Computed values

LaAg2Al2 (I4/mmm) by AM05 → density of states within about 0.4 eV of the Fermi level 0.629 states/eV per atom
Li₂ZnSiSeSTe₂ (P1, triclinic) by PET-MAD-S 1.6+D3(BJ) (machine-learned potential) → transverse speed of sound in a polycrystal 2.161 km/s, elastic Debye temperature 249.6 K
Sc₂Pd₃Al (P-3m1, trigonal), indium on the aluminum site, 1 in 8 by GAM (remark: doubtful: it includes the strain energy of another functional's geometry) → substitution energy 0.16 eV
BaAgSi (P6₃/mmc, hexagonal), (11-20) face, 6.6 Å film by DFT-PBEsol → work function 3.09 eV
Sc₂Zr₂N₃ (C2/m, monoclinic), (001) face, 16.3 Å film by DFT-r2SCAN → density of states within about 0.2 eV of the Fermi level 0.481 states/eV per atom
RhPdGa (I4mm, tetragonal), (100) face, 11.6 Å film by DFT-r2SCAN → surface energy 2.01 J/m²
Sr3Cr2O8 (C2), (100) surface, 4.3 Å film by DFT-HSE06 → net magnetic moment 0.15 μB per atom
NaInGe (F-43m, cubic), neutral germanium self-interstitial, 24-atom cell by MS-PBEl → density of states within about 0.4 eV of the Fermi level 0.213 states/eV per atom
CuAl₄ (I4/mmm, tetragonal), germanium on the aluminum site (next to 8 Al and 4 Cu), 5% Ge by DFT-PBEsol → density of states within about 0.4 eV of the Fermi level 0.330 states/eV per atom
NaLi2AcP2 (P-3m1), neutral H interstitial, 54-atom cell by r²SCAN+rVV10 (remark: doubtful: the moment doesn't fit the electron count, so bands are partly filled on this k-mesh) → net spin moment of the cell 0.751 μB, largest spin moment on one atom 0.183 μB
Ti6Al2C (Fm-3m), (111) surface, 14.1 Å film by DFT (LDA) (remark: doubtful: it includes the strain energy of another functional's geometry) → surface energy 2.19 J/m²
Ta₂VMn₃ (P6₃/mmc, hexagonal) by SevenNet-0 (machine-learned potential) → volume 13.8 Å³ per atom
MgZn₅Se₂Te₄ (P3m1, trigonal), neutral selenium monovacancy (site 2 of 2), 36-atom cell by RS-DDH → computed widest gap near the Fermi level 1.954 eV, computed gap between filled and empty levels 1.954 eV
CdMg₃Zn₂O₆ (Cm, monoclinic) by DFT-r2SCAN (remark: doubtful) → hole mass (harmonic mean over directions) 1.204 m_e
La5Ag2Sb (I4/mcm), neutral Ag vacancy, 32-atom cell by DFT-r2SCAN → mean outward shift of the defect site's first shell of neighbours -0.064 Å, largest shift of a host atom 0.341 Å
UPdSn (P6₃/mmc, hexagonal) by PBEsol+SOC → density of states within about 0.2 eV of the Fermi level 1.569 states/eV per atom, largest spin moment on one atom 2.168 μB, largest orbital moment on one atom, in size 1.230 μB [observed: UPdSn (antiferromagnetic phase, P63mc): ordered moment 2 μB (for U)]